First-principles data

HSEsol gives Al6Ba2Se11 (space group P1, triclinic) a calculated bandgap of 3.11 eV.
DFT (PBE) gives Cs2CrSe2 (space group Ibam) an atomic volume of 37.1 Å³/atom.
DFT (r2SCAN) gives Tl3ScY2 (space group P-3m1, trigonal) a net magnetic moment μ of 0.00 μ_B/atom.
DFT (PBEsol) predicts that NbK2Br4F2 (space group C2/m, monoclinic) has a dominant hopping parameter t for the frontier d bands of 0.061 eV, an energy spread of the frontier d-orbital levels of 0.00 eV, an energy width of the frontier d-orbital band of 0.53 eV and a dimensionality of the strong-hopping network of 2.
DFT (r2SCAN) gives MnVB8 (space group P2/m, monoclinic) a net magnetic moment μ of 0.00 μ_B/atom.
r2SCAN+U gives Fe2Ba2O5 (space group Pmma, orthorhombic) an atomic volume of 14.8 Å³/atom.
DFT (r2SCAN) gives LiRuO3 (space group R32) a maximum on-site magnetic moment of 1.23 Bohr magnetons, a magnetic polarization J of 0.00 T and an energetic preference for ferromagnetism over the lowest-lying alternative ordering of -272.2 meV per magnetic atom.
DFT (r2SCAN) predicts that AuPd (space group Pm-3m, cubic) has a mass per unit volume of 15.48 g/cm3, a signed distance to the hull of all other phases (positive above) of -11 meV per atom, a cohesive energy per atom of 3.85 eV/atom and an electronic density of states at the Fermi level N(E_F) of 0.62 per eV per atom.
r2SCAN+D4 predicts that Nb2O3 (space group C2/c, monoclinic) has a mass per unit volume of 6.74 g/cm3, a signed distance to the hull of all other phases (positive above) of 158 meV per atom and an electronic density of states at the Fermi level N(E_F) of 0.36 per eV per atom.
r2SCAN+U predicts that WCrCsCl6 (space group C2, monoclinic) has a calculated bandgap of 1.76 eV.
DFT (r2SCAN) gives RhBiSe (space group P213, cubic) a net magnetic moment μ of 0.00 μ_B/atom.
DFT (PBE) gives CsTa3O12Se2 (space group P-3m1, trigonal) a net magnetic moment μ of 0.00 μ_B/atom.
DFT (r2SCAN) gives ReB2-type OsB2 a shear elastic modulus of 202 GPa and a Young's modulus E of 505 GPa. Experiment gives OsB2 (Pmmn) a Young's modulus of 410 GPa (polycrystal, nanoindentation).
DFT (r2SCAN) gives InPt2Se3 (space group R-3m, rhombohedral) a mass per unit volume of 8.57 g/cm3, a signed distance to the hull of all other phases (positive above) of 45 meV per atom and a cohesive energy per atom of 4.04 eV/atom.
DFT (PBE) gives KFeO2 (space group Pna21) a mass per unit volume of 3.20 g/cm3 and a cohesive energy per atom of 4.54 eV/atom.
DFT (r2SCAN) gives NaBF4 (space group I41/a, tetragonal) a mass per unit volume of 2.85 g/cm3 and a cohesive energy per atom of 4.96 eV/atom. In the lab, NaBF4 (ferruccite, Cmcm) shows a density of 2.4 g/cm³.
r2SCAN+D4 predicts that NH4PI4 (space group P-1, triclinic) has a net magnetic moment μ of 0.00 μ_B/atom.
r2SCAN+rVV10 predicts that Li2C7O3 (space group P321, trigonal) has a mass per unit volume of 2.21 g/cm3, a cohesive energy per atom of 6.33 eV/atom and an electronic density of states at the Fermi level N(E_F) of 0.051 per eV per atom.
hybrid DFT (HSE06) predicts that BeNaAs (space group P63/mmc, hexagonal) has a K_HSE06 of 48 GPa, a modulus of rigidity from HSE06 of 36 GPa and a HSE06 Young's modulus of 87 GPa.
r2SCANh gives TlInS2-III (space group P63/mmc) a net magnetic moment μ of 0.00 μ_B/atom.
DFT (r2SCAN) gives LiBS2O8 (space group Pc, monoclinic) a net magnetic moment μ of 0.00 μ_B/atom.
DFT (r2SCAN) gives LuLiGe2O6 (space group R3, rhombohedral) a mass per unit volume of 6.54 g/cm3, a signed distance to the hull of all other phases (positive above) of 45 meV per atom and a cohesive energy per atom of 5.50 eV/atom.
r2SCAN+rVV10 predicts that alpha-RuBr3 has a maximum on-site magnetic moment of 0.70 Bohr magnetons and a magnetic polarization J of 0.00 T. Experimentally, it has an ordered moment of 0.74 μB (BiI3-type honeycomb, for Ru, 3 K, neutron powder diffraction).
DFT (PBE) gives InPd6Y (space group P4/mmm, tetragonal) a mass per unit volume of 10.21 g/cm3, a signed distance to the hull of all other phases (positive above) of 43 meV per atom, a cohesive energy per atom of 4.21 eV/atom and an electronic density of states at the Fermi level N(E_F) of 0.42 per eV per atom.